{"compound": "LaZnGa2Al4", "space_group": "P4/mmm, no. 123", "method": "r²SCAN", "density ρ [g/cm³]": 4.861, "average nearest-neighbor distance [Å]": 2.654, "lattice parameter a [Å]": 4.433, "c-axis lattice parameter [Å]": 7.852, "average distance from the Zn site to its 8 nearest neighbors [Å]": 2.593}
{"compound": "ZrSnC2", "space_group": "P3m1", "method": "r²SCAN", "density ρ [g/cm³]": 5.967, "average nearest-neighbor distance [Å]": 2.191, "lattice parameter a [Å]": 3.640, "c-axis lattice parameter [Å]": 5.673, "average distance from the Sn site to its 4 nearest neighbors [Å]": 2.203}
{"compound": "ScMnCuPt", "space_group": "F-43m, no. 216", "method": "r²SCAN", "density ρ [g/cm³]": 9.407, "average nearest-neighbor distance [Å]": 2.739, "lattice parameter a [Å]": 6.326, "average distance from the Cu site to its 8 nearest neighbors [Å]": 2.739}
{"compound": "Ge2Sn", "space_group": "I41/amd, no. 141", "method": "r²SCAN", "density ρ [g/cm³]": 5.451, "average nearest-neighbor distance [Å]": 2.554, "lattice parameter a [Å]": 4.227, "c-axis lattice parameter [Å]": 18.00, "average distance from the Sn site to its 4 nearest neighbors [Å]": 2.633}
{"compound": "LaLi2InO4", "space_group": "P-3m1, no. 164", "method": "HSE06", "density ρ [g/cm³]": 4.406, "average nearest-neighbor distance [Å]": 1.908, "lattice parameter a [Å]": 3.535, "c-axis lattice parameter [Å]": 11.55, "average distance from the Li site to its 2 nearest neighbors [Å]": 1.769}
{"compound": "Ba2Mn4Pb3Ge", "space_group": "Amm2", "method": "PBEsol", "remark": "not the ground state", "density ρ [g/cm³]": 7.893, "average nearest-neighbor distance [Å]": 2.775, "lattice parameter a [Å]": 6.524, "unit-cell parameter b [Å]": 6.528, "c-axis lattice parameter [Å]": 11.74, "mean Ge–neighbor distance (4 nearest neighbors) [Å]": 2.482}
{"compound": "Ba10MgCd", "space_group": "I4/mmm, no. 139", "method": "PBEsol", "density ρ [g/cm³]": 4.071, "average nearest-neighbor distance [Å]": 3.952, "lattice parameter a [Å]": 6.062, "c-axis lattice parameter [Å]": 33.53, "average Ba-site bond length (first coordination sphere) [Å]": 4.253}
{"compound": "CaCuP", "space_group": "P63/mmc, no. 194", "method": "r²SCAN", "density ρ [g/cm³]": 4.066, "average nearest-neighbor distance [Å]": 2.558, "lattice parameter a [Å]": 4.011, "c-axis lattice parameter [Å]": 7.892, "average distance from the P site to its 3 nearest neighbors [Å]": 2.316, "experiment": "a = 4.056, c = 7.805 Å (powder XRD)"}
{"compound": "BaSeBr", "space_group": "Immm, no. 71", "method": "r²SCAN", "density ρ [g/cm³]": 4.433, "average nearest-neighbor distance [Å]": 2.992, "lattice parameter a [Å]": 4.646, "unit-cell parameter b [Å]": 6.180, "c-axis lattice parameter [Å]": 15.46, "average Se-site bond length (first coordination sphere) [Å]": 2.404}
{"compound": "zinc-blende cadmium monosulfide", "space_group": "F-43m, no. 216", "method": "r²SCAN", "density ρ [g/cm³]": 4.725, "average nearest-neighbor distance [Å]": 2.545, "lattice parameter a [Å]": 5.878, "average distance from the Cd site to its 4 nearest neighbors [Å]": 2.545, "experiment": "density = 4.82 g/cm³ (cubic), a = 5.82 Å (zincblende, 300 K)"}
{"compound": "Sn4S6TeSe", "space_group": "P3m1", "method": "r2SCAN+D3(BJ)", "density ρ [g/cm³]": 4.867, "average nearest-neighbor distance [Å]": 2.618, "lattice parameter a [Å]": 7.469, "c-axis lattice parameter [Å]": 6.172, "mean Se–neighbor distance (3 nearest neighbors) [Å]": 2.685, "mean Te–neighbor distance (3 nearest neighbors) [Å]": 2.853}
{"compound": "NaTlSe2", "space_group": "R3m, no. 160", "method": "r²SCAN", "density ρ [g/cm³]": 6.192, "average nearest-neighbor distance [Å]": 2.907, "lattice parameter a [Å]": 4.063, "c-axis lattice parameter [Å]": 21.68, "average distance from the Tl site to its 6 nearest neighbors [Å]": 2.857}
{"compound": "SrBi2Sc2O7", "space_group": "R32", "method": "r²SCAN", "density ρ [g/cm³]": 5.225, "average nearest-neighbor distance [Å]": 2.039, "lattice parameter a [Å]": 5.737, "average distance from the Sc site to its 4 nearest neighbors [Å]": 1.978}
{"compound": "La8Se3O", "space_group": "Cm", "method": "r²SCAN", "density ρ [g/cm³]": 5.744, "average nearest-neighbor distance [Å]": 2.818, "lattice parameter a [Å]": 27.39, "unit-cell parameter b [Å]": 4.066, "c-axis lattice parameter [Å]": 7.303, "cell angle beta (conventional cell) [degrees]": 104.2}
{"compound": "Sc3Zn", "space_group": "I4/mmm, no. 139", "method": "PBEsol", "density ρ [g/cm³]": 4.080, "average nearest-neighbor distance [Å]": 3.037, "lattice parameter a [Å]": 4.295, "c-axis lattice parameter [Å]": 8.836, "average distance from the Zn site to its 12 nearest neighbors [Å]": 3.066}
{"compound": "AgIn2Ga3S4Se4", "space_group": "P2, no. 3", "method": "HSE06", "density ρ [g/cm³]": 4.640, "average nearest-neighbor distance [Å]": 2.412, "lattice parameter a [Å]": 5.459, "unit-cell parameter b [Å]": 11.82, "c-axis lattice parameter [Å]": 5.497, "cell angle beta (conventional cell) [degrees]": 90.26}
{"compound": "TaV3Sn4", "space_group": "Amm2, no. 38", "method": "r²SCAN", "density ρ [g/cm³]": 8.405, "average nearest-neighbor distance [Å]": 2.727, "lattice parameter a [Å]": 4.617, "unit-cell parameter b [Å]": 4.621, "c-axis lattice parameter [Å]": 14.98, "mean V–neighbor distance (13 nearest neighbors) [Å]": 2.915}
{"compound": "Rb3MoO3F3", "space_group": "R3, no. 146", "method": "r²SCAN", "density ρ [g/cm³]": 4.002, "average nearest-neighbor distance [Å]": 2.173, "lattice parameter a [Å]": 6.480, "c-axis lattice parameter [Å]": 15.65, "average distance from the Rb site to its 6 nearest neighbors [Å]": 2.863}
{"compound": "Ca4BiS2Br", "space_group": "I4/mmm, no. 139", "method": "r²SCAN", "density ρ [g/cm³]": 3.898, "average nearest-neighbor distance [Å]": 3.004, "lattice parameter a [Å]": 6.014, "c-axis lattice parameter [Å]": 12.09, "mean S–neighbor distance (6 nearest neighbors) [Å]": 3.012}
{"compound": "Ti5Mo", "space_group": "P-3m1, no. 164", "method": "r²SCAN", "density ρ [g/cm³]": 5.594, "average nearest-neighbor distance [Å]": 2.732, "lattice parameter a [Å]": 4.512, "c-axis lattice parameter [Å]": 5.645, "average Ti-site bond length (first coordination sphere) [Å]": 2.939}
{"compound": "VNi2", "space_group": "Cmcm, no. 63", "method": "r²SCAN", "density ρ [g/cm³]": 8.312, "average nearest-neighbor distance [Å]": 2.424, "lattice parameter a [Å]": 7.520, "unit-cell parameter b [Å]": 4.346, "c-axis lattice parameter [Å]": 4.116, "average distance from the V site to its 12 nearest neighbors [Å]": 2.531}
{"compound": "SrCaAl", "space_group": "P4/nmm, no. 129", "method": "r²SCAN", "density ρ [g/cm³]": 2.381, "average nearest-neighbor distance [Å]": 3.326, "lattice parameter a [Å]": 4.967, "c-axis lattice parameter [Å]": 8.747, "average distance from the Al site to its 9 nearest neighbors [Å]": 3.464}
{"compound": "Ta2WZrSe8", "space_group": "P3m1, no. 156", "method": "r2SCAN+rVV10", "density ρ [g/cm³]": 7.740, "average nearest-neighbor distance [Å]": 2.604, "lattice parameter a [Å]": 3.469, "c-axis lattice parameter [Å]": 26.11, "average distance from the Zr site to its 6 nearest neighbors [Å]": 2.652}
{"compound": "BaO4Br2", "space_group": "Ccce, no. 68", "method": "HSE06+D3", "density ρ [g/cm³]": 4.336, "average nearest-neighbor distance [Å]": 1.866, "lattice parameter a [Å]": 6.375, "unit-cell parameter b [Å]": 13.84, "c-axis lattice parameter [Å]": 6.273, "average distance from the Ba site to its 8 nearest neighbors [Å]": 2.778}
{"compound": "CsNaWCl6", "space_group": "P312, no. 149", "method": "r²SCAN", "density ρ [g/cm³]": 3.005, "average nearest-neighbor distance [Å]": 2.544, "lattice parameter a [Å]": 6.803, "c-axis lattice parameter [Å]": 7.616, "average distance from the W site to its 6 nearest neighbors [Å]": 2.377}
{"compound": "Mg2CoZn2Cu", "space_group": "C2/m, no. 12", "method": "r²SCAN", "density ρ [g/cm³]": 5.806, "average nearest-neighbor distance [Å]": 2.575, "lattice parameter a [Å]": 8.522, "unit-cell parameter b [Å]": 4.958, "c-axis lattice parameter [Å]": 5.078, "cell angle beta (conventional cell) [degrees]": 126.4}
{"compound": "CsTlCu2Br4", "space_group": "I222, no. 23", "method": "r²SCAN", "density ρ [g/cm³]": 4.668, "average nearest-neighbor distance [Å]": 2.550, "lattice parameter a [Å]": 7.859, "unit-cell parameter b [Å]": 8.416, "c-axis lattice parameter [Å]": 8.433, "average Br nearest-neighbor distance [Å]": 2.258}
{"compound": "YGa", "space_group": "Cmcm, no. 63", "method": "PBEsol", "density ρ [g/cm³]": 5.687, "average nearest-neighbor distance [Å]": 2.800, "lattice parameter a [Å]": 4.283, "unit-cell parameter b [Å]": 10.78, "c-axis lattice parameter [Å]": 4.012, "average distance from the Ga site to its 9 nearest neighbors [Å]": 2.958, "experiment": "a = 4.302, b = 10.86, c = 4.073 Å (on the paper's own axes)"}
{"compound": "YTeH", "space_group": "C2/m", "method": "rVV10", "density ρ [g/cm³]": 3.848, "average nearest-neighbor distance [Å]": 2.229, "lattice parameter a [Å]": 7.509, "unit-cell parameter b [Å]": 4.335, "c-axis lattice parameter [Å]": 11.76, "cell angle beta (conventional cell) [degrees]": 101.3}
{"compound": "Zn2SnSe3S", "space_group": "Cm, no. 8", "method": "HSE06", "density ρ [g/cm³]": 4.834, "average nearest-neighbor distance [Å]": 2.420, "lattice parameter a [Å]": 8.065, "unit-cell parameter b [Å]": 7.979, "c-axis lattice parameter [Å]": 6.809, "cell angle beta (conventional cell) [degrees]": 125.6}
{"compound": "Sc2InYN4", "space_group": "P4mm, no. 99", "method": "HSE06", "density ρ [g/cm³]": 5.801, "average nearest-neighbor distance [Å]": 2.237, "lattice parameter a [Å]": 3.285, "c-axis lattice parameter [Å]": 9.277, "average distance from the Y site to its 6 nearest neighbors [Å]": 2.354}
{"compound": "AlIn2GaPSb3", "space_group": "Pm, no. 6", "method": "r²SCAN", "density ρ [g/cm³]": 5.039, "average nearest-neighbor distance [Å]": 2.611, "lattice parameter a [Å]": 7.558, "unit-cell parameter b [Å]": 4.376, "c-axis lattice parameter [Å]": 7.628, "cell angle beta (conventional cell) [degrees]": 109.3}